First-principles data

Crystal, Space group, Case, expt., Theory, Remark, Result
CaBiO2I, Cmcm, -, -, TPSSh, -, calculated largest energy gap near the Fermi level 3.575 eV; calculated ε(lowest unoccupied) − ε(highest occupied) 3.575 eV
ordered Cd₀.₂₅Zn₀.₇₅O, Pmn2₁, "Cu_Cd, substitution level 1/4", "Cd0.25Zn0.75O (alloy, P63mc): band gap = 2.46 eV (film, near-band-edge luminescence)", HSEsol, -, calculated largest energy gap near the Fermi level 1.975 eV; calculated ε(lowest unoccupied) − ε(highest occupied) 1.975 eV; total spin magnetic moment of the cell 1 μB; largest atomic spin magnetic moment 0.768 μB
LiAgAl₂S₄, I4̄2m, -, -, r²SCANh, -, calculated largest energy gap near the Fermi level 3.524 eV; calculated ε(lowest unoccupied) − ε(highest occupied) 3.524 eV
MgFeAlO₄, Imma, "V_Mg[0], simulation box of 28 atoms", -, GW (G₀W₀@r²SCAN), -, calculated largest energy gap near the Fermi level 1.460 eV; calculated ε(lowest unoccupied) − ε(highest occupied) 1.341 eV
β-NiC₂O₄, -, -, -, hybrid DFT (HSE06), not the ground state, calculated largest energy gap near the Fermi level 4.539 eV; calculated ε(lowest unoccupied) − ε(highest occupied) 4.539 eV; largest atomic spin magnetic moment 1.764 μB
Ga5AlP6, P-4m2, "neutral Al-on-Ga antisite (site 2 of 3), 48-atom cell", -, HISS, -, calculated largest energy gap near the Fermi level 2.547 eV; calculated ε(lowest unoccupied) − ε(highest occupied) 2.547 eV
paraelectric SnPS₃, -, -, -, DD-RSH-CAM, -, calculated largest energy gap near the Fermi level 2.615 eV; calculated ε(lowest unoccupied) − ε(highest occupied) 2.615 eV
Cd₇S₂Se₃Te₂, Cm, -, -, hybrid DFT (HSE06), -, calculated largest energy gap near the Fermi level 0.803 eV; calculated ε(lowest unoccupied) − ε(highest occupied) 0.803 eV
half-Heusler TiIrAs, F4̄3m, -, -, ωB97X, -, calculated largest energy gap near the Fermi level 5.981 eV; calculated ε(lowest unoccupied) − ε(highest occupied) 5.981 eV
AgTl₂I₃, R3̄, "Cl_I (1-fold site), substitution level 1/18", -, hybrid DFT (HSE06), -, calculated largest energy gap near the Fermi level 3.224 eV; calculated ε(lowest unoccupied) − ε(highest occupied) 3.224 eV
CdGa₂O₄, P4̄2m, "Si_Ga, substitution level 1/8", "undoped CdGa2O4 (Fd-3m): band gap = 3.5 eV (powder, diffuse reflectance)", hybrid DFT (HSE06), -, calculated largest energy gap near the Fermi level 2.936 eV; calculated ε(lowest unoccupied) − ε(highest occupied) 0.000 eV
Ba₂SrPbSe₄, P2/m, -, -, DD-r²SCANH, -, calculated largest energy gap near the Fermi level 3.308 eV; calculated ε(lowest unoccupied) − ε(highest occupied) 3.308 eV
Sr₂ZrGeO₆, Fm3̄m, -, -, DFT (r2SCAN), -, calculated largest energy gap near the Fermi level 4.843 eV; calculated ε(lowest unoccupied) − ε(highest occupied) 4.843 eV
Ga₁₆BiSe₁₅, P3m1, -, -, r²SCAN0, doubtful, calculated largest energy gap near the Fermi level 1.705 eV
Pb₇S₃Se₄, Cm, "Cl_Se (site 1 of 4), substitution level 1/12", -, SG4, -, calculated largest energy gap near the Fermi level 0.304 eV; calculated ε(lowest unoccupied) − ε(highest occupied) 0.000 eV
ZrRuIrAl, F4̄3m, -, -, TPSSh, -, calculated largest energy gap near the Fermi level 0.595 eV; calculated ε(lowest unoccupied) − ε(highest occupied) 0.595 eV
Ca₆SeTe₅, C2/m, "Bi_Te (site 1 of 3), substitution level 1/20", -, SOGGA11-X, doubtful, calculated largest energy gap near the Fermi level 2.178 eV
Cs4HCl2Br, P2/m, "Rb substituting for Cs (next to 2 Br, 3 Cl and 1 H), 1 in 16", -, DD-RSH-CAM, -, calculated largest energy gap near the Fermi level 6.193 eV; calculated ε(lowest unoccupied) − ε(highest occupied) 6.193 eV
ordered Ba₀.₇₅Ca₀.₂₅Te, Cmmm, "I_Te (next to 5 Ba and 1 Ca), substitution level 1/16", -, DFT-PBEsol, -, calculated largest energy gap near the Fermi level 1.380 eV; calculated ε(lowest unoccupied) − ε(highest occupied) 0.000 eV
SrO₂, Cmcm, -, -, M05, -, calculated largest energy gap near the Fermi level 5.099 eV; calculated ε(lowest unoccupied) − ε(highest occupied) 5.099 eV
ordered Ga₀.₂₅Al₀.₇₅As, I4̄2m, "Sn_Al (site 1 of 2), substitution level 1/15", "undoped Ga0.25Al0.75As (alloy, F-43m): band gap = 2.0 eV (300 K, indirect, Schottky barrier photoresponse)", hybrid DFT (HSE06), -, calculated largest energy gap near the Fermi level 2.052 eV; calculated ε(lowest unoccupied) − ε(highest occupied) 0.000 eV
Zn₂PBr, I4̄2d, "V_Zn[0], simulation box of 32 atoms", -, r²SCAN+rVV10, -, calculated largest energy gap near the Fermi level 2.038 eV; calculated ε(lowest unoccupied) − ε(highest occupied) 2.038 eV
ilmenite-type ZnGeO₃, R3̄, "Pb_Zn, substitution level 1/8", -, HISS, -, calculated largest energy gap near the Fermi level 3.355 eV; calculated ε(lowest unoccupied) − ε(highest occupied) 3.355 eV
CuPbF6, P-1, "Au substituting for Cu, 1 in 4", -, hybrid DFT (HSE06), doubtful, calculated largest energy gap near the Fermi level 2.142 eV; calculated ε(lowest unoccupied) − ε(highest occupied) 2.142 eV; largest atomic spin magnetic moment 0.842 μB
ThCdNAs, R3̄m, "S_N, substitution level 1/8", -, DFT (r2SCAN), -, calculated largest energy gap near the Fermi level 0.363 eV; calculated ε(lowest unoccupied) − ε(highest occupied) 0.363 eV
ThTa₂O₇, C2/m, -, -, r²SCAN+rVV10, -, calculated largest energy gap near the Fermi level 3.223 eV; calculated ε(lowest unoccupied) − ε(highest occupied) 3.223 eV
LaO₂, Immm, "Ti_La, substitution level 1/10", -, hybrid DFT (HSE06), doubtful, calculated largest energy gap near the Fermi level 2.422 eV
K₄OBr₂, I4/mmm, "V_O[0], simulation box of 35 atoms", -, r²SCANh, -, calculated largest energy gap near the Fermi level 1.577 eV; calculated ε(lowest unoccupied) − ε(highest occupied) 0.552 eV
Na₃NbS₂Se₂, Fmm2, "P_Se, substitution level 1/8", -, hybrid DFT (HSE06), -, calculated largest energy gap near the Fermi level 1.054 eV; calculated ε(lowest unoccupied) − ε(highest occupied) 0.880 eV; total spin magnetic moment of the cell 1 μB; largest atomic spin magnetic moment 0.425 μB
CaScCuSe3, P21/m, "neutral Sc vacancy, 24-atom cell", -, hybrid DFT (HSE06), -, calculated largest energy gap near the Fermi level 1.275 eV; calculated ε(lowest unoccupied) − ε(highest occupied) 0.000 eV
ZrF₄, -, "V_F[0] in a sheet, simulation box of 40 atoms", -, hybrid DFT (HSE06), -, calculated largest energy gap near the Fermi level 7.587 eV; calculated ε(lowest unoccupied) − ε(highest occupied) 0.179 eV; total spin magnetic moment of the cell 1 μB; largest atomic spin magnetic moment 0.171 μB
Pb3SnSe2Te2, P4mm, -, -, DFT (LDA), -, calculated largest energy gap near the Fermi level 0.209 eV; calculated ε(lowest unoccupied) − ε(highest occupied) 0.209 eV